Computed values

PBEsol gives Sc₃Al₂N₅ (Immm) (biaxial ε_∥ = -0.5%, (001) plane) a volume of 10.1 Å³/atom.
Experiment gives CsPbI2Br (P21/m) a volume of 48.16 Å³/atom (295 K, diffraction). revPBE+D3(BJ) gives CsPbI₂Br (Pmmm) (initially P21/m) a volume of 45.5 Å³/atom.
PBEsol predicts that Sc₂GaAlN₄ (P3m1) (biaxial ε_∥ = -2%, (0001) plane) has a volume of 12.2 Å³/atom.
PET-OMat-S (machine-learned potential) gives BaCoOSe (Cmcm) (biaxial ε_∥ = -1.2%, (001) plane) a volume of 21.3 Å³/atom.